Simulation summary

Q: What does HSE06 give for K2Zn3S4 (space group Ibam)?
A: The theoretical band gap is 3.8 eV.
In experiments on K2Zn3S4 (P2/c), the band gap is 3.7 eV (powder, diffuse reflectance).

Q: What does HSE06 give for Cu24SbP7Se16S16 (space group Cm) (carriers: electrons)?
A: The electron mass in HSE06 without spin-orbit coupling, in the lightest direction is 0.77 mₑ, the electron mass in HSE06 without spin-orbit coupling, in the heaviest direction is 3.67 mₑ, the assured density-of-states mass of the electrons in HSE06 without spin-orbit coupling is 0.81 mₑ, the complexity factor of the electrons in HSE06 without spin-orbit coupling is 0.60, the assured complexity factor of the electrons in HSE06 without spin-orbit coupling is 0.60 and the least vertical distance from the electrons' band to the next, near its edge, in HSE06 without spin-orbit coupling is 0.32 eV.

Q: What does r²SCAN give for LiBa16Cu31O32 (10-1) (space group C2/m)?
A: The surface energy is 0.7 J/m2.

Q: What does r2SCAN+rVV10 give for Pb2GeTe3 (space group P3m1)?
A: The volume is 31 Å³/atom.

Task: estimate the r²SCAN result for Ni2TiAl (211) (space group Fm-3m) (no spin).
Answer: work function 4.0 eV

Q: What does HSE06 give for Cd2TiO4 (space group Pbam)?
A: The theoretical least direct gap is 3.10 eV and the theoretical band gap with spin-orbit coupling is 3.09 eV.

Task: estimate the r²SCAN result for Ca3Mg4Ga4 (space group Immm).
Answer: volume 23 Å³/atom

Task: estimate the the study of a defect (r2SCAN, against HSE06's band edges) result for the point defect Al_P in LaP7 (space group P2_1/c).
Answer: defect's formation energy in mid-gap, under the growth that favours it 1.80 eV

Q: What does r²SCAN give for SrCa7Hf12O32 (space group Cm)?
A: The magnetic moment is 0.0 μB/atom.

Task: estimate the HSE06 result for cubic ZnS.
Answer: complexity factor of the holes in HSE06 2.2, hole mass in HSE06, in the lightest direction 0.85 mₑ, hole mass in HSE06, in the heaviest direction 0.85 mₑ, least vertical distance from the holes' band to the next, near its edge, in HSE06 0.00 eV, assured complexity factor of the holes in HSE06 2.2 and assured density-of-states mass of the holes in HSE06 1.45 mₑ

Q: What does r²SCAN give for La3In2 (011) (space group Immm)?
A: The surface energy is 0.8 J/m2.

Q: What does PBEsol give for Cr3Si-type Mo3Si (211)?
A: The work function is 4.3 eV.

Task: estimate the LDA result for the (001) surface of WGeAs (space group C2/m).
Answer: surface energy 1.8 J/m2

Q: What does HSE06 give for KSrP (space group Pnma)?
A: The theoretical least direct gap is 2.21 eV and the theoretical band gap with spin-orbit coupling is 2.21 eV.

Task: estimate the HSE06 result for Li2MnBr6 (space group R-3).
Answer: theoretical band gap 1.3 eV

Q: What does r2SCANh give for hexagonal GdInO3?
A: The volume is 14 Å³/atom.
In the lab, GdInO3 (P63cm) shows a volume of 14.27 Å³/atom (273 K, diffraction).

Q: What does r2SCAN+rVV10 give for (H3O)2HfF6 (space group P-3m1)?
A: The volume is 12 Å³/atom.

Task: estimate the r²SCAN result for Li2GaBS4 (space group I-4).
Answer: formation energy -1.0 eV/atom

Q: What does r²SCAN give for Si2BAs (space group I-42d)?
A: The formation energy is -0.1 eV/atom.

Q: What does the study of a defect (r2SCAN+rVV10, against HSE06's band edges) give for the point defect Mg_i in AgC2N3 (space group P3_121)?
A: The defect's formation energy in mid-gap, under the growth that favours it is 1.52 eV and the interstitial's formation energy in mid-gap, from its element is -1.65 eV.

Task: estimate the r2SCAN+U result for Mo31O45(SO3) (space group R3).
Answer: density 6.50 g/cm³ and energy above competing phases 67 meV/atom

Task: estimate the HSE06 result for Sr3In2P4 (space group Pnnm).
Answer: theoretical least direct gap 1.33 eV and theoretical band gap with spin-orbit coupling 1.32 eV

Task: estimate the learned potential, on a structure that it relaxed and DFT didn't result for the (100) face of magnesioferrite (MgFe2O4).
Answer: adsorption energy of Cl by a learned potential, on a structure that it relaxed and DFT didn't -0.02 eV

Q: What does HSE06 give for Ag2HgSnTe2Se2 (space group C2)?
A: The theoretical least direct gap is 0.45 eV.